Computed values

r²SCAN0 run on gallium aluminum phosphide GaAl6P7 (#8), neutral vacancy on the P sublattice (V_P) (site 6 of 7), simulation box of 42 atoms (remark: doubtful) finished: calculated largest energy gap near the Fermi level = 1.521 eV
LDA run on scandium aluminum nitride ScAlN2 (#156), S substituting for N (S_N) (next to 3 Al and 1 Sc), 1 of 18 replaced finished: calculated largest energy gap near the Fermi level = 2.935 eV, calculated energy gap between occupied and unoccupied states = 0.000 eV
r2SCAN run on hafnium tin sulfide HfSnS4 (#156), Sb substituting for Sn (Sb_Sn), 25% Sb-doped finished: calculated largest energy gap near the Fermi level = 0.249 eV, calculated energy gap between occupied and unoccupied states = 0.000 eV
HSE06@PBE run on O2Si (#46) finished: calculated largest energy gap near the Fermi level = 7.445 eV, calculated energy gap between occupied and unoccupied states = 7.445 eV [experiment: O2Si (phase not stated): band gap 9.0 eV (300 K)]
r²SCAN+rVV10 run on sodium lutetium sulfide NaLuS2 (#166), Sr substituting for Lu (Sr_Lu), 1 of 7 replaced finished: calculated largest energy gap near the Fermi level = 2.792 eV, calculated energy gap between occupied and unoccupied states = 0.000 eV
PBEsol run on indium aluminum nitride InAlN2 (#156), neutral Li interstitial (Li_i), biaxial ε∥ = +1.5%, (0001) plane in the ordered lattice's basis, cell size 36 atoms finished: calculated largest energy gap near the Fermi level = 0.845 eV, calculated energy gap between occupied and unoccupied states = 0.000 eV [experiment: Al0.5In0.5N (alloy, wurtzite, P63mc): optical gap 2.56 eV (film, sputtered on sapphire, degenerate n-type 10^20-10^21 cm-3, Burstein-Moss shifted)]
PBE+D3(BJ) run on MoSeTe (#160), S substituting for Te (S_Te), 1 of 16 replaced finished: calculated largest energy gap near the Fermi level = 0.647 eV, calculated energy gap between occupied and unoccupied states = 0.647 eV
HSE06@PBE run on CsS2Sb (#14), Cl substituting for S (Cl_S) (6-fold site), 6.25% Cl-doped (remark: doubtful) finished: calculated largest energy gap near the Fermi level = 1.328 eV
HSE06@PBE run on InGaN2 (P3m1), under -1% of biaxial strain in the (0001) plane (on the ordered crystal's own axes) finished: calculated largest energy gap near the Fermi level = 1.181 eV, calculated energy gap between occupied and unoccupied states = 1.181 eV [experiment: In0.5Ga0.5N (alloy, wurtzite, P63mc): band gap 1.75 eV (film, 295 K, optical absorption)]
PBEsol run on CaO4S (#31), neutral vacancy on the O sublattice (V_O) (site 1 of 3), simulation box of 24 atoms finished: calculated largest energy gap near the Fermi level = 5.245 eV, calculated energy gap between occupied and unoccupied states = 5.245 eV
r2SCAN run on ilmenite-type O3SnZn (#148), Sb substituting for Sn (Sb_Sn), 1 of 8 replaced finished: calculated largest energy gap near the Fermi level = 1.917 eV, calculated energy gap between occupied and unoccupied states = 0.000 eV [experiment: undoped O3SnZn (R-3): optical gap 3.7 eV (at an unstated temperature, by optical absorption)]
PBE0 run on c-BP, neutral vacancy on the B sublattice (V_B), simulation box of 54 atoms (remark: doubtful: the moment doesn't fit the electron count, so bands are partly filled on this k-mesh) finished: calculated largest energy gap near the Fermi level = 0.720 eV, calculated energy gap between occupied and unoccupied states = 0.000 eV, total magnetization of the cell = 1.25 μB, largest on-site spin moment = 0.088 μB [experiment: undoped BP (zincblende, F-43m): band gap 2.1 eV (300 K)]
HSE06 run on 2H-MoSSe finished: calculated largest energy gap near the Fermi level = 1.335 eV, calculated energy gap between occupied and unoccupied states = 1.335 eV [experiment: MoSSe (P3m1): optical gap 1.78 eV (film, 1 layer, 0 K, photoluminescence of the neutral exciton)]
PBEsol run on AsCa2Cl (#156) finished: calculated largest energy gap near the Fermi level = 1.679 eV, calculated energy gap between occupied and unoccupied states = 1.679 eV
WC run on K2PtCl4 (P4/mmm), neutral Pt vacancy, 28-atom cell (remark: doubtful: the result may have an error that comes from the set-up or the analysis) finished: calculated largest energy gap near the Fermi level = 2.109 eV
PBEsol run on indium aluminum oxide In3AlO6 (#146), neutral vacancy on the In sublattice (V_In) (site 3 of 3), simulation box of 40 atoms finished: calculated largest energy gap near the Fermi level = 1.623 eV, calculated energy gap between occupied and unoccupied states = 0.000 eV
LDA run on Mo3S3Se5W (#156) finished: calculated largest energy gap near the Fermi level = 0.266 eV, calculated energy gap between occupied and unoccupied states = 0.266 eV
PBE run on AsGa2P (#160) finished: calculated largest energy gap near the Fermi level = 0.649 eV, calculated energy gap between occupied and unoccupied states = 0.649 eV [experiment: GaP0.5As0.5 (alloy, F-43m): band gap 2.05 eV]
HSE06 run on tantalum niobium oxide TaNbO5 (#6), neutral vacancy on the O sublattice (V_O) (next to 1 Nb and 2 Ta), simulation box of 28 atoms finished: calculated largest energy gap near the Fermi level = 2.423 eV, calculated energy gap between occupied and unoccupied states = 0.749 eV
PBEsol+U run on B2K3O12Ta3 (#189) finished: calculated largest energy gap near the Fermi level = 2.687 eV, calculated energy gap between occupied and unoccupied states = 2.687 eV [experiment: band gap 4.0 eV (tungsten bronze)]
mBJ run on magnesium zinc oxide MgZn3O4 (#156) finished: calculated largest energy gap near the Fermi level = 2.937 eV, calculated energy gap between occupied and unoccupied states = 2.937 eV [experiment: Mg0.25Zn0.75O (alloy, wurtzite, P63mc): band gap 3.8 eV (film, 300 K, optical absorption)]
HSE06@PBE run on HfSSe (#6), neutral Se on the S site (Se_S) (site 3 of 4), simulation box of 24 atoms finished: calculated largest energy gap near the Fermi level = 0.998 eV, calculated energy gap between occupied and unoccupied states = 0.998 eV
PBEsol run on CsH2O4P (#11), neutral vacancy on the Cs sublattice (V_Cs), simulation box of 32 atoms (remark: doubtful: the cell's symmetry or starting geometry may have kept it from a lower structure) finished: calculated largest energy gap near the Fermi level = 5.410 eV, calculated energy gap between occupied and unoccupied states = 0.023 eV
HSE06@PBE run on GeSeSnTe (#6), neutral Se on the Ge site (Se_Ge) (next to 1 Se and 2 Te), simulation box of 32 atoms finished: calculated largest energy gap near the Fermi level = 0.508 eV, calculated energy gap between occupied and unoccupied states = 0.508 eV
PBEsol run on scandium indium gallium oxide ScIn2GaO6 (#146) finished: calculated largest energy gap near the Fermi level = 2.146 eV, calculated energy gap between occupied and unoccupied states = 2.146 eV
LDA run on GeO4Sn (#65), neutral vacancy on the O sublattice (V_O) (next to 1 Ge and 2 Sn), simulation box of 24 atoms finished: calculated largest energy gap near the Fermi level = 1.510 eV, calculated energy gap between occupied and unoccupied states = 1.510 eV
revTPSS run on cadmium mercury sulfide CdHgS2 (#8), (10-10) biaxial strain, ε∥ = +0.8% finished: calculated largest energy gap near the Fermi level = 0.336 eV, calculated energy gap between occupied and unoccupied states = 0.336 eV
HSE06@PBE run on InGaAlAs3 (Pm), neutral Al-on-Ga antisite (site 1 of 2), 24-atom cell finished: calculated largest energy gap near the Fermi level = 1.309 eV, calculated energy gap between occupied and unoccupied states = 1.309 eV
PBE run on indium aluminum phosphide In3Al5P8 (#8), Sb substituting for P (Sb_P) (site 8 of 8), 1 of 16 replaced finished: calculated largest energy gap near the Fermi level = 1.242 eV, calculated energy gap between occupied and unoccupied states = 1.242 eV
HSE06@PBE run on GeMg2O6Si (#146) finished: calculated largest energy gap near the Fermi level = 6.536 eV, calculated energy gap between occupied and unoccupied states = 6.536 eV
PBEsol run on lead zirconium titanium oxide Pb3ZrTi2O9 (#35) finished: calculated largest energy gap near the Fermi level = 2.139 eV, calculated energy gap between occupied and unoccupied states = 2.139 eV
r²SCAN0 run on Mo4S4SeTe3 (#156), neutral vacancy on the Te sublattice (V_Te) (site 2 of 3), simulation box of 36 atoms finished: calculated largest energy gap near the Fermi level = 1.079 eV, calculated energy gap between occupied and unoccupied states = 1.079 eV